Calculated properties

MACE-MPA-0 (machine-learned potential) gives Pt6Mn5Ru (C2/m) (remark: not the ground state) a ΔEf of -0.24 eV per atom.

DFT-LDA predicts that CdMg4SeTe4 (#44) has a ΔEf of -0.78 eV per atom.

GGA-PBEsol gives BaPbTa2O6 (#123) a ΔEf of -2.55 eV per atom.

r2SCAN meta-GGA predicts that SrNiSi2 (#63) has a ΔEf of -0.52 eV per atom.

GGA-PBEsol gives Ru4IrPdGe2 (#115) a ΔEf of -0.03 eV per atom.

PET-MAD-S 1.6 (machine-learned potential) predicts that silicon disulfide (#194) (remark: doubtful: it includes the strain energy of another functional's geometry) has a ΔEf of -0.15 eV per atom. As measured, SiS2 (Ibam) has a formation enthalpy of -250 kJ/mol, or -0.88 eV/atom (298 K, thermochemical tables).

r2SCAN+D4 gives C14H8Se2 (#14) a ΔEf of 0.04 eV per atom.

optPBE-vdW predicts that CdMg2ZnS4 (#156) has a ΔEf of -1.22 eV per atom.

HSE06 hybrid DFT gives Co3Cu5 (#25) a ΔEf of 0.01 eV per atom.

GAM gives Co2Pt5Ge3Si5 (R3m) a ΔEf of -0.02 eV per atom.

MS-B86bl gives Cr3Fe3Ge2 (R32) (remark: doubtful) a ΔEf of 0.07 eV per atom.

r2SCAN+rVV10 gives Sc2Ag (#139) (remark: doubtful: it includes the strain energy of another functional's geometry) a ΔEf of -0.14 eV per atom.

GGA-PBEsol predicts that Rh5Ni (P-3m1) has a ΔEf of 0.03 eV per atom.

GGA-PBEsol predicts that Ni5AuIn9 (#157) has a ΔEf of -0.18 eV per atom.

r2SCAN meta-GGA predicts that Ti2Cu2GeSiSb2 (#115) has a ΔEf of -0.28 eV per atom.

TM predicts that Fe2PtNi3 (#123) (remark: doubtful: it includes the strain energy of another functional's geometry) has a ΔEf of -0.04 eV per atom.

BLYP predicts that ordered Mg0.25Cd0.75Te (#215) (remark: doubtful: it includes the strain energy of another functional's geometry) has a ΔEf of -0.63 eV per atom.

SevenNet-0 (machine-learned potential) predicts that Au3AgIn3Bi2 (#20) has a ΔEf of -0.11 eV per atom.

AM05 predicts that LuGe3 (#63) (remark: doubtful: it includes the strain energy of another functional's geometry) has a ΔEf of -0.46 eV per atom.

MS2 gives BaRu2Sb2 (#139) (remark: doubtful: it includes the strain energy of another functional's geometry) a ΔEf of -0.46 eV per atom.

MS-PBEl predicts that Ti3Te (Pm-3n) has a ΔEf of -0.39 eV per atom.

HSE06 hybrid DFT predicts that Ta4Ru2NiAl9 (P4mm) has a ΔEf of -0.30 eV per atom.

DFT-LDA gives Ba3CoC4 (#12) a ΔEf of 0.01 eV per atom.

MS2 gives TiSn3S7Te (#156) (remark: doubtful: it includes the strain energy of another functional's geometry) a ΔEf of -0.65 eV per atom.